Computed values

At the MACE-MPA-0+D3(BJ) (machine-learned potential) level, Ca3Mn2O7 in Cmcm shows an atomic volume of 11.4 Å^3/atom. As measured, it has a volume of 11.21 Å³/atom (diffraction).

At the DFT-PBEsol level, Sc$_{4}$GaAlAs$_{6}$ in P3m1, no. 156 shows a density of 3.855 g/cc, a mean nearest-neighbour (NN) spacing of 2.543 Å, a unit-cell edge length a of 4.214 Å, a c lattice constant of 20.33 Å and a ⟨d⟩ from the Sc site to its 4 NNs of 2.587 Å.

According to DFT-PBEsol, In$_{4}$As$_{3}$P in P$\bar{4}$3m, no. 215 (+2.25% uniaxial strain along [001], other dimensions held) has an energy relative to the unstrained structure of 3.298 meV/atom and a uniaxial stress (+ tensile, − compressive) of 1.790 GPa.

At the DFT-PBEsol level, LuGaO$_{3}$ in P3m1, no. 156 (-3.6% biaxial strain in the (0001) plane, other dimensions held) shows a minimum optical phonon frequency ω$_{min}$ at the Γ point (imaginary modes negative) of 94.45 cm⁻¹, an average ε$_{∞}$ of 4.395, a mean long-wavelength refractive index of 2.096 and a refractive index difference n$_{e}$ − n$_{o}$ of -0.048.

At the GFN1-xTB (tight binding) level, ScGa$_{3}$O$_{6}$ in Cm, no. 8 (+1% biaxial strain in the (001) plane) shows an atomic volume of 10.5 Å^3/atom.

According to DFT-PBE, NbSiC$_{2}$ in P6$_{3}$mc, no. 186 has a bulk modulus of 190 GPa.

At the DFT (LDA) level, Ga$_{2}$SbCl in P$\bar{6}$m2, no. 187 shows an atomic volume of 26.1 Å^3/atom.

According to r2SCAN+D3(BJ), wurtzite MgTe in P6$_{3}$mc, no. 186 (+2.4% biaxial strain in the (0001) plane) has an energy relative to the unstrained structure of 7.807 meV/atom and an average of the two in-plane principal stresses (tension taken as positive) of 1.559 GPa.

At the WC level, Au2Bi in P63/mmc (at 1 GPa) shows a density of electronic states g(E) within roughly 0.2 eV on either side of the Fermi level of 0.365 states/eV per atom.

According to HSE06@PBE, a 2D sheet of Mg$_{2}$H$_{2}$O$_{3}$ (+3% biaxial strain in its plane) has a calculated bandgap of 4.27 eV.

According to MACE-MPA-0 (machine-learned potential), Ag$_{2}$FeNi$_{3}$O$_{8}$ in R$\bar{3}$m, no. 166 has a bulk modulus of 135 GPa.

At the DFT-PBEsol level, B2 NiAl in Pm-3m (+2% uniaxial strain along [111], other dimensions held) shows a density of electronic states g(E) within roughly 0.2 eV on either side of the Fermi level of 0.413 states/eV per atom, an average electron speed at the Fermi level of 7.381 10⁵ m/s, an energy relative to the unstrained structure of 4.585 meV/atom and a uniaxial stress (+ tensile, − compressive) of 6.262 GPa.